DFT results

rhombohedral As2Ga2MgO7 [No. 155] / GGA-PBEsol / compression modulus: 67 GPa
rhombohedral Ta2V3W [No. 166] / SevenNet-0 (machine-learned potential) / compression modulus: 234 GPa
monoclinic Al2S2Se [No. 9] / PET-OMat-S (machine-learned potential) / compression modulus: 27 GPa
hcp Ru [No. 194] / GGA-PBEsol / compression modulus: 349 GPa; vs measured: bulk modulus = 320.8 GPa (300 K)
tetragonal MgNiP [No. 129] / LDA / compression modulus: 123 GPa
tetragonal BaN4SrTi2 [No. 99] / GGA-PBEsol / compression modulus: 120 GPa
monoclinic Hg2SSe2TeZn2 [No. 6] / GGA-PBEsol / compression modulus: 55 GPa
tetragonal Pt2Y3Zn [No. 123] / HSE06 / compression modulus: 96 GPa
rock salt SeSn / LDA / compression modulus: 63 GPa; vs measured: SeSn (alpha-SeSn, GeS type, orthorhombic Pnma): bulk modulus = 31.1 GPa (synchrotron powder XRD in DAC)
Sc2SnSe3S [Cm] / PET-OMat-S (machine-learned potential) / compression modulus: 44 GPa
trigonal BiIn4P2Sb [No. 156] / HSE06 / compression modulus: 50 GPa
cubic GeIr [No. 198] / PET-MAD-S 1.6 (machine-learned potential) / compression modulus: 188 GPa
Nb5Al [Cmmm] / GGA-PBEsol / compression modulus: 172 GPa
orthorhombic C6PbSi5 [No. 25] / PET-OMAD-S (machine-learned potential) / compression modulus: 192 GPa
monoclinic C2NbTa2V [No. 6] / GGA-PBEsol / compression modulus: 246 GPa
TiSi3C4 [P3m1] / GGA-PBEsol / compression modulus: 205 GPa